{"formula": "copper aluminum oxide (CuAlO2)", "sg": "R-3m, no. 166", "xc": "r2SCAN", "density [g/cm³]": 5.51, "energy above competing phases [meV/atom]": 282, "cohesive energy [eV/atom]": 5.30, "experimental value": "density = 5.104 g/cm³ (rhombohedral, X-ray)"}
{"formula": "ordered CaSn0.5Ge1.5Te3", "sg": "Pm, no. 6", "xc": "rev-vdW-DF2", "formation energy [eV per atom]": -0.63}
{"formula": "palladium monotelluride (PdTe)", "sg": "R-3m, no. 166", "xc": "r2SCAN", "spin polarisation of the current, negative for the minority spin [%]": 0.0, "lowest plasma frequency of any direction [eV]": 5.42, "highest plasma frequency of any direction [eV]": 6.95, "resistivity times mean free path [10⁻¹⁶ Ω m²]": 10.3, "resistivity times mean free path, along the best axis [10⁻¹⁶ Ω m²]": 9.1, "resistivity times mean free path, along the worst axis [10⁻¹⁶ Ω m²]": 14.1}
{"formula": "Cs3TlCl4 (cesium thallium chloride)", "sg": "Pm-3m, no. 221", "xc": "r2SCAN", "hole mass in the heaviest direction [mₑ]": 0.808, "holes' distance to the next band at their edge [eV]": 0.92, "mean mass of the heavier carrier [mₑ]": 0.85, "ratio of the heavier carrier's mean mass to the lighter one's": 1.05}
{"formula": "KNaH2", "sg": "R-3m", "xc": "HSE06", "calculated least direct gap [eV]": 4.76}
{"formula": "sulvanite-type copper tantalum sulfide", "sg": "P-43m, no. 215", "xc": "r2SCAN+rVV10", "density [g/cm³]": 5.13, "energy above competing phases [meV/atom]": -39, "cohesive energy [eV/atom]": 4.83}
{"formula": "La3Ge2Cl3", "sg": "C2/m, no. 12", "xc": "r2SCAN+rVV10", "highest plasma frequency [eV]": 2.54, "ratio of the highest to the middle plasma frequency": 1.1}
{"formula": "CaSc2S4 (calcium scandium sulfide)", "sg": "Pnma, no. 62", "xc": "r2SCAN", "formation energy [eV per atom]": -2.28}
{"formula": "Ba4Ta2WO12", "sg": "R-3m", "xc": "r2SCAN", "magnetic moment [μB per atom]": 0.00}
{"formula": "Zn2TaN3 (zinc tantalum nitride)", "sg": "Cmc21, no. 36", "xc": "r2SCAN", "calculated band gap [eV]": 2.66, "experimental value": "Zn2TaN3 (alloy, P63mc): band gap = 2.4 eV (film, UV-Vis absorption)"}
{"formula": "Cu3SbS4", "sg": "I-42m, no. 121", "case": "temperature: 300", "xc": "PET-MAD, anharmonic (SCPH), on a structure that the potential relaxed and DFT didn't", "lowest static frequency in the superlattice at 300 K by SCPH in a learned potential [cm⁻¹]": 37, "static frequency of the softest mode that doubles the cell at 300 K by SCPH in a learned potential [cm⁻¹]": 58, "static frequency of the lowest optical mode at Γ, if it's polar, at 300 K by SCPH in a learned potential [cm⁻¹]": 73, "anharmonicity σ, with zero-point motion, at 300 K by SCPH in a learned potential": 0.31, "vibrational free energy at 300 K by SCPH in a learned potential [meV per atom]": -18.0, "temperature from which it is stable by SCPH in a learned potential [K]": 0.0}
{"formula": "ZnPO3I", "sg": "P21, no. 4", "xc": "r2SCAN+rVV10", "highest vibration at Γ, without the longitudinal shift [cm⁻¹]": 1230, "strongest Raman line between 120 and 400 cm⁻¹ [cm⁻¹]": 165, "scattering efficiency of the strongest Raman line between 120 and 400 cm⁻¹ [10⁻⁹ per cm and steradian]": 63.5, "scattering efficiency of all the Raman lines between 120 and 400 cm⁻¹, longitudinal ones aside [10⁻⁹ per cm and steradian]": 151.8, "share of the strongest Raman line between 120 and 400 cm⁻¹ in the spectrum's area [%]": 20}
{"formula": "Ba2PtCl2 (barium platinum chloride)", "sg": "P-3m1, no. 164", "xc": "r2SCAN+D3", "volume [Å³ per atom]": 32.4}
{"formula": "ordered GaGe0.5Si1.5P", "sg": "R3m, no. 160", "xc": "r2SCAN", "formation energy [eV per atom]": -0.24}
{"formula": "Al2CN2I4", "sg": "C2/m, no. 12", "xc": "r2SCAN+D4", "density [g/cm³]": 3.30, "energy above competing phases [meV/atom]": 104}
{"formula": "ThUC2 (thorium uranium carbide)", "sg": "R-3m, no. 166", "xc": "r2SCAN", "density [g/cm³]": 12.19, "energy above competing phases [meV/atom]": -17, "cohesive energy [eV/atom]": 7.02, "states at Fermi level [per eV per atom]": 0.47}
{"formula": "cadmium germanium phosphide chalcopyrite", "xc": "DD-r2SCANH with spin-orbit coupling", "excess of the least direct gap over the band gap by DD-r2SCANH [eV]": 0.00}
{"formula": "GaAlGe2Te2", "sg": "R3m", "xc": "r2SCAN, on the structure from HSE06", "electronic permittivity in r2SCAN": 8.75}
{"formula": "Hg2AuNbF6 (mercury gold niobium fluoride)", "sg": "P312, no. 149", "xc": "r2SCAN", "least plasma energy over polarisations [eV]": 0.12, "share of sunlight that a flat surface absorbs [%]": 40, "plasmonic quality −ε1/ε2 at 633 nm": 6.90, "reflectance at 633 nm [%]": 66, "transmittance of daylight through a film 10 nm thick [%]": 92}
{"formula": "ZnBaAsH", "sg": "P4/nmm, no. 129", "xc": "HSE06", "calculated least direct gap [eV]": 0.94}
{"formula": "MgGaGe", "sg": "P4/nmm", "xc": "r2SCAN", "density [g/cm³]": 4.85, "cohesive energy [eV/atom]": 2.83, "states at Fermi level [per eV per atom]": 0.258}
{"formula": "Y3GaO6", "sg": "Cmc21", "case": "start: r²SCAN", "xc": "GW (G0W0 from r2SCAN)", "calculated band gap [eV]": 6.03, "experimental value": "band gap = 5.49 eV (powder, UV-visible absorption)"}
{"formula": "Tl3SbS3", "sg": "R3m, no. 160", "xc": "r2SCAN", "formation energy [eV per atom]": -0.44}
{"formula": "SrYCuSe3 (strontium yttrium copper selenide)", "sg": "Cmcm, no. 63", "xc": "r2SCAN", "formation energy [eV per atom]": -1.80}